Crystal	Symmetry	Functional	Result	experimental value
Ba2TaO3(BO3)	P-1	r²SCAN	bulk elastic modulus 88 GPa	-
orthorhombic Ta$_3$OsB$_3$	Cmcm	PBE	formation energy -0.66 eV per atom	-
BiSb2O4Cl	P4/mmm	r²SCAN+rVV10	bulk elastic modulus 85 GPa	-
(H3O)2KAl3F12	R-3m	r²SCAN+rVV10	formation energy -2.77 eV per atom	-
tetragonal RbNaO	P4/nmm	rev-vdW-DF2	formation energy -1.21 eV per atom	-
rhombohedral NbOF	R3m	PBE	magnetization M 0.00 μB/atom	-
rhombohedral BaSbO$_3$	R-3	r²SCAN	calculated electronic band gap 1.05 eV	BaSbO3 (breathing-distorted cubic perovskite, Fm-3m): smallest direct gap 2.54 eV (powder, 300 K, diffuse reflectance spectroscopy)
Fe2CuBe3	C2/m	r²SCAN	magnetization M 0.00 μB/atom	-